Calculations on the point defect Ba(K) in tetragonal KCuC2 (P42/mmc) (site fraction 1/8) with DFT (r2SCAN) yield an a of 4.875 angstrom, a c-axis lattice parameter of 7.558 angstrom, a mean dopant–neighbour distance over the 8 closest atoms of 3.058 angstrom and a volumetric strain based on volume per atom of -0.370 %. With hybrid DFT (HSE06), we obtain for tetragonal KHI2(100) surface (I4/mcm) (d_slab = 7.9 Å) a calculated minimum vertical band gap of 5.048 eV. With DFT (r2SCAN), we obtain for tetragonal YZr2Zn(110) surface (P4mm) (d_slab = 4.6 Å) an average nearest-neighbor distance ⟨d_NN⟩ of 2.842 angstrom, an extent of the slab's atomic coordinates along the surface normal of 2.594 angstrom and a shortest interatomic distance of 2.727 angstrom. With DFT (r2SCAN), we obtain for the point defect Hf(Ti) (3-fold site) in rhombohedral Ti4W4C5 (R3m) (site fraction 1/8) a substitution energy of 0.27 eV. With HISS, we obtain for the neutral point defect B(i) in tetragonal WPdNi2Ge2 (P4mm) (24-site supercell) a density of states N(E) averaged over approximately E_F ± 0.4 eV of 0.341 states/eV per atom. Calculations on tetragonal MnAl(101) surface (P4/mmm) (d_slab = 12.8 Å) with HISS yield a density of states N(E) averaged over approximately E_F ± 0.2 eV of 0.292 states/eV per atom, a spin polarisation of the electronic states near the Fermi level of -13.49 % and a largest atomic spin magnetic moment of 4.045 μB. Calculations on WMoS2SeTe (P3m1) with hybrid DFT (HSE06) yield a calculated E_LUMO − E_HOMO of 0.055 eV. Calculations on a (10-10)-oriented film of CoSn (thickness: approx. 10 Å) with vdW-DF-C09 yield a calculated E_g of 0.00 eV. Calculations on monoclinic Ba2Sr4N3H3 (C2/m) with LDA (VWN) (remark: doubtful) yield a directionally averaged hole effective mass (harmonic mean) of 1.525 mₑ. With DFT (r2SCAN), we obtain for the point defect Fe(Pt) (site 5 of 7) in monoclinic Pt7Ag5 (Cm) (site fraction 1/21) (remark: doubtful) a cell spin magnetic moment of 5.644 μB. With DFT (r2SCAN), we obtain for the point defect Ga(Co) in tetragonal Ru3CoAl4 (P4/mmm) (site fraction 1/4) a substitution energy of 0.47 eV. With r2SCAN+rVV10, we obtain for a nanosheet of rhombohedral Ag2TcBr6 (R-3) (1L) an average nearest-neighbor distance ⟨d_NN⟩ of 2.575 angstrom, a thickness d from the bottommost to the topmost atom of 2.900 angstrom and an a of 6.852 angstrom. With DFT (LDA), we obtain for a (110)-oriented film of Ba2AuP (approximately 8 Å thick, indexed in the ordered unit cell, with Bi on the outermost P sites) (remark: doubtful) a workfunction of 3.47 eV. With BEEF-vdW, we obtain for monoclinic TaTiCo3Ru3 (Pm) a density of states N(E) averaged over approximately E_F ± 0.4 eV of 1.250 states/eV per atom. Calculations on Na substituting for Zr in Hf3Zr3FeBi2 (P31m) (1 in 9) with r2SCAN-L yield a density of states N(E) averaged over approximately E_F ± 0.4 eV of 0.781 states/eV per atom. With hybrid DFT (HSE06), we obtain for TiCuAl2 (R-3m) a density of states N(E) averaged over approximately E_F ± 0.2 eV of 0.580 states/eV per atom. Calculations on tetragonal HfMnPd14 (P4/mmm) with DFT-PBEsol yield an a of 5.505 angstrom and a c-axis lattice parameter of 7.794 angstrom. Calculations on monoclinic Cu2HfS2Se (C2/m) with r2SCAN+rVV10 (remark: doubtful: it includes the strain energy of another functional's geometry) yield an enthalpy of formation of -0.99 eV/atom. With MS-PBEl, we obtain for monoclinic Au2Ag7PdSn2 (Cm) (remark: doubtful: it includes the strain energy of another functional's geometry) a ΔE_mix vs. Amm2 AuAg4Sn and Amm2 AuPd4Sn of -19.08 meV atom⁻¹. With hybrid DFT (HSE06), we obtain for triclinic K3BiO4 (P-1) a calculated E_g of 2.90 eV. Calculations on LaAu2Ag2 (I4/mmm) with DFT (LDA) yield a density of states N(E) averaged over approximately E_F ± 0.2 eV of 0.421 states/eV per atom. Calculations on rhombohedral Li3CuCl4(11-20) surface (R3m) (d_slab = 9.5 Å) with HISS yield a calculated minimum vertical band gap of 4.827 eV. With DFT (r2SCAN), we obtain for a sheet of AlSCl (P3m1) (3 layers) (remark: doubtful) a valence band maximum below the vacuum level of 8.19 eV. Calculations on the (100) surface of MgAg2GeSe4 (I-4) (14.8 Å film) with TASK yield a valence band maximum below the vacuum level of 6.30 eV. Calculations on Zn substituting for Ge in BaMgAgGe2 (I-4m2) (1 in 18) with HSE12s yield a density of states N(E) averaged over approximately E_F ± 0.4 eV of 0.246 states/eV per atom. With DFT-PBEsol, we obtain for the point defect Se(N) (site 2 of 2) in orthorhombic MgSiN2 (12.5% Se doping) a calculated max. energy gap near E_F of 1.932 eV and a calculated E_LUMO − E_HOMO of 0.000 eV. Experimentally, undoped MgSiN2 (wurtzite-type superstructure, orthorhombic, Pna21) has a band gap of 5.6 eV (powder, X-ray absorption and emission spectroscopy). Calculations on monoclinic Zr3Ti2S10 (C2/m) with MACE-MPA-0+D3(BJ) (machine-learned potential) yield a softest optical mode frequency at q = 0 (negative if unstable) of 42.60 1/cm. Calculations on tetragonal CoGa2(100) surface (I4/mmm) (d_slab = 5.9 Å) with hybrid DFT (HSE06) (remark: doubtful: it includes the strain energy of another functional's geometry) yield a surface energy γ of 1.37 J/m^2. With DFT (r2SCAN), we obtain for monoclinic Pt5Ge2(110) surface (C2/c) (d_slab = 9.9 Å) a surface energy γ of 1.72 J/m^2. With HISS, we obtain for tetragonal AuAg2In(100) surface (I-4m2) (d_slab = 8.3 Å) (remark: doubtful) a density of states N(E) averaged over approximately E_F ± 0.2 eV of 0.262 states/eV per atom. Calculations on the point defect Fe(Pt) in rhombohedral Ba4PtO6 (R-3c) (site fraction 1/4) with r2SCAN+rVV10 yield a cell spin magnetic moment of 4 μB and a largest atomic spin magnetic moment of 3.411 μB. With HSEsol, we obtain for trigonal MgAcReO6(11-20) surface (P312) (d_slab = 7.9 Å) a calculated E_g of 2.20 eV.